HfTi2N3 in Immm, (001)-oriented surface, 9.3 Å thick film by RPBE → computed E_gap 0.00 eV
Pb3S2Se in I4/mmm, (110)-oriented surface, 9.0 Å thick film by DFT (PBEsol) → computed E_gap 0.76 eV
ordered W0.5Mo0.5Si2 in Cmmm by revPBE → computed E_gap 0.00 eV
ordered Si0.5Ge0.5 in Pnma, (001)-oriented surface, H-terminated 6.8 Å slab by HSEsol → computed E_gap 1.53 eV [measured: Si0.5Ge0.5 (alloy, amorphous): optical gap 1.45 eV (film, hydrogenated a-Si,Ge:H, about 50 at.% Ge, glow discharge, Tauc plot)]
Sc2AlN3 in Immm, (010)-oriented surface, 4.5 Å thick film by DFT (PBE) → computed E_gap 1.13 eV
fcc Cu, (001)-oriented surface, 16.3 Å thick film by DFT (PBE) → computed E_gap 0.00 eV [measured: bulk Cu (Fm-3m): band gap 0 eV (a metal, no gap)]
ordered Cd0.75Zn0.25Se0.5Te0.5 in P3m1, (11-20)-oriented surface, 11.1 Å thick film by PBE0@PBE → computed E_gap 2.58 eV
Hf2GaSi in Pmn2_1, (100)-oriented surface, 7.4 Å thick film by DFT (r2SCAN) → computed E_gap 0.00 eV